Simulation summary

When AuPt3 (I4/mmm) is calculated with r2SCAN+D3(BJ), the electronic density of states near the Fermi level (within about 0.2 eV) is 1.304 states/eV per atom and the average vF is 3.304 10⁵ m/s.

We ran PBEsol on iron digermanide (I4/mcm, tetragonal) (at 6 GPa) (remark: without LO-TO splitting) and found that its highest Γ-point phonon frequency is 334 cm⁻¹.

We ran PBEsol on CaCu2P2 (P-3m1, trigonal) (remark: without LO-TO splitting) and found that its highest Γ-point phonon frequency is 322 cm⁻¹.

When ordered GeS0.5Se1.5 (Cm, monoclinic) (-3.6% biaxial strain in the (001) plane) is calculated with r2SCANh, the calculated E_gap is 1.83 eV.

When Pt4Pd5Au3 (Cm, monoclinic) is calculated with r²SCAN, the mean interatomic distance between palladium and its 12 nearest neighbouring atoms is 2.803 Å and the mean interatomic distance between gold and its 12 nearest neighbouring atoms is 2.811 Å.

When Al5NP3Sb (Cm) is calculated with LAK, the electronic density of states near the Fermi level (within about 0.4 eV) is 0.052 states/eV per atom.

When AlGeTe3 (C2/m, monoclinic) is calculated with evGW@r2SCAN, the calculated E_gap is 1.89 eV.

We ran r²SCAN on Zr3AuN (Pm-3m, cubic) and found that its electronic density of states near the Fermi level (within about 0.2 eV) is 0.592 states/eV per atom.

We ran PBEsol on barium triselenide (P4/mbm, tetragonal) and found that its E_form is -1.05 eV atom⁻¹.

We ran PET-OMat-S (machine-learned potential) on ReRh2 (Cmcm, orthorhombic) (at 7.5 GPa) and found that its lowest optical phonon frequency at Γ (imaginary shown as negative) is 94.80 cm⁻¹.

In the lab, MgMoO4 (C2/m) shows an optical gap of 4.97 eV (the energy at which the edge's Urbach tails converge, from 100 to 500 K, by optical absorption, on a single crystal). We ran r²SCAN on wolframite-type magnesium molybdate (-3.6% biaxial strain in the (001) plane, other dimensions held) and found that its calculated E_gap is 2.93 eV.

When InAuSn (I4/mmm, tetragonal) is calculated with PBEsol, the E_form is -0.10 eV atom⁻¹.

We ran PBEsol on ScZrCoZn (P4mm, tetragonal) (remark: doubtful: two programs disagree under PBEsol) and found that its maximum site-projected spin moment is 0.612 μ_B.

When ordered Mg0.5Cd0.5F2 (I4_1md, tetragonal) is calculated with PBEsol (remark: doubtful), the reciprocal of the direction-averaged inverse hole effective mass is 2.338 m_e.

When bismuth oxyselenide (I4/mmm, tetragonal) is calculated with AM05 (remark: without LO-TO splitting), the highest Γ-point phonon frequency is 441 cm⁻¹.

We ran PBEsol on Ag5BrI4 (I4/mmm) (remark: doubtful) and found that its conduction-band effective mass is 0.29 m_e.